Calculated properties

* CsIr$_{2}$AsP (I4mm, tetragonal): PBE calculated E$_{gap}$ 0.00 eV
* cubic NaClO$_{3}$: HSE06 calculated E$_{gap}$ 7.52 eV
* SrZrF$_{6}$ (R-3m, rhombohedral): r2SCAN calculated E$_{gap}$ 7.09 eV
* Ca$_{3}$S$_{2}$F$_{2}$ (R-3m, rhombohedral): PBEsol calculated E$_{gap}$ 2.98 eV
* NdNiGe$_{3}$ (I4mm, tetragonal): r2SCAN (remark: 4f levels left out) calculated E$_{gap}$ 0.00 eV
* CsK3Se4 (C2): HSE06 calculated E$_{gap}$ 2.57 eV
* antiperovskite Li3OBr (Pm-3m): evGW0 calculated E$_{gap}$ 7.41 eV
* MgGeO$_{3}$ ilmenite: HSE06 calculated E$_{gap}$ 5.94 eV; vs measured: MgGeO3 (Pbca): optical gap 5.68 eV (polycrystal, 295 K, diffuse reflectance)